Calculated properties

Formula & Space group & System & Method & Remark & Result & expt. \\
\hline
Ba$_2$MgH$_6$ & P$\bar{3}$m1, #164 & cell parameters taken from Sr$_2$MgH$_6$ & SCAN & - & computed smallest direct gap 3.439 eV & - \\
PbCdSSe & P3m1, #156 & - & PET-OMAD-S (machine-learned potential) & - & bulk modulus 45 GPa & - \\
SrZnO$_2$ & P3$_1$21, #152 & - & M06-SX & - & computed band gap 4.1 eV & SrZnO2 (Pnma): band gap = 3.95 eV (nanostructure, optical absorption edge) \\
Cu4Sn & I4/m & -1.6% biaxial strain in the (001) plane & PET-MAD-S 1.6 (machine-learned potential) & without LO-TO splitting & top optical phonon 209 cm⁻¹ & - \\
Ta2Te & P4/nmm & - & LDA (VWN) & - & density of states within about 0.2 eV of the Fermi level 0.733 states/eV per atom & - \\
YAlO$_2$S & P4mm, #99 & - & optB88-vdW & - & volume 15 Å³ per atom & - \\
In2Al2P3As & R3m & - & MS0 & - & energy of formation -0.5 eV per atom & - \\
BaInSb & P3m1, #156 & - & PET-MAD-S 1.6 (machine-learned potential) & - & energy of formation -0.9 eV per atom & - \\
Sc$_3$Ni$_2$Zn & P4/mmm, #123 & - & PBEsol & - & lowest optical phonon at the zone centre (negative if imaginary) 93.82 cm⁻¹ & - \\
MgSc$_2$C & R$\bar{3}$m, #166 & cell parameters taken from MgSc$_2$O & HSE06 & - & computed band gap 0.0 eV & - \\
Y$_2$LiSn & P4/mmm, #123 & - & PBEsol & - & bulk modulus 53 GPa & - \\
CaBi2SnO6 & R3 & +0.5% uniaxial strain along [11-20] & HSE12 & - & computed smallest direct gap 4.801 eV; energy relative to the unstrained cell 0.107 meV/atom; uniaxial stress, positive in tension 0.345 GPa & - \\
YAgSeS & Cm, #8 & - & PET-OMAD-S (machine-learned potential) & - & volume 24 Å³ per atom & - \\
Al2 As1 Ga1 In1 Sb3 & Cm & - & r2SCAN+rVV10 & - & hole mass (harmonic mean over directions) 0.146 m_e & - \\
Mg$_2$Cd$_2$STe$_3$ & Cm, #8 & - & r2SCAN+D3(BJ)-ATM & doubtful: it includes the strain energy of another functional's geometry & energy of formation -0.9 eV per atom & - \\
LuScSe$_2$ & R3m, #160 & - & PBEsol & - & density of states within about 0.2 eV of the Fermi level 0.347 states/eV per atom; mean Fermi velocity 3.193 10⁵ m/s; shear modulus (Hill average) 51.26 GPa; Young's modulus (Hill average) 129.4 GPa; elastic constant C11 145.8 GPa; elastic constant C12 50.28 GPa & - \\
Fr$_2$CuCl$_5$ & P4/mmm, #123 & - & HSE06 & without LO-TO splitting & top optical phonon 305 cm⁻¹ & - \\
Mn3CdTe4 & P-43m & - & PBEsol & not the ground state & energy of formation 0.0 eV per atom & - \\
Rb$_2$LiIrI$_6$ & P$\bar{3}$m1, #164 & - & evGW0@r2SCAN & - & computed band gap 3.4 eV & - \\
Sn$_5$Ge$_2$Si$_3$ & R3m, #160 & pressure: 3 GPa & r2SCAN & without LO-TO splitting & top optical phonon 375 cm⁻¹ & - \\
In4SSe & C2/m & - & SCAN+rVV10 & - & computed band gap 0.0 eV & - \\
MoRh3Al2 & P4/mmm & - & HSE12s & - & volume 13 Å³ per atom & - \\
Cd$_3$PBrI$_2$ & Pm, #6 & [010] axis strained uniaxially by -1.5% & r2SCAN & - & lowest optical phonon at the zone centre (negative if imaginary) 23.91 cm⁻¹; mean electronic relative permittivity 4.828; long-wavelength refractive index (mean over directions) 2.197 & - \\
CaLu$_2$AlO & P4/mmm, #123 & cell parameters taken from CaY$_2$AlO & AM05 & - & density of states within about 0.2 eV of the Fermi level 0.487 states/eV per atom & - \\
Ir2CuPtAl4 & C222 & - & PBEsol+SOC & - & computed band gap 0.0 eV & - \\
Au3Ag & Pmm2 & - & HSE06 & - & density of states within about 0.2 eV of the Fermi level 0.206 states/eV per atom; mean Fermi velocity 13.55 10⁵ m/s & - \\
W$_3$Mo$_3$Al$_2$C$_4$ & P3m1, #156 & - & PBEsol & - & volume 12 Å³ per atom & - \\
WCu$_5$Al$_4$ & P4/mmm, #123 & - & HSE06 & - & density of states within about 0.2 eV of the Fermi level 0.179 states/eV per atom & - \\
Ga3AlAsSb3 & P3m1 & -3% uniaxial strain along [11-20], other dimensions held & PBEsol & - & computed band gap 0.0 eV & - \\
BaCdOSe & P6$_3$mc, #186 & -0.75% (0001) biaxial strain & SevenNet-0 (machine-learned potential) & - & energy relative to the unstrained cell 0.706 meV/atom; mean in-plane stress, positive in tension -0.570 GPa & - \\
BaSrLaHfO$_6$ & Cm, #8 & - & PBEsol & - & volume 16 Å³ per atom & - \\
Fe2As2O7 & C2/m & - & HSE06 & doubtful: it relaxed to a cell whose proportions differ from the given one's by over 8% & largest spin moment on one atom 3.632 μB & - \\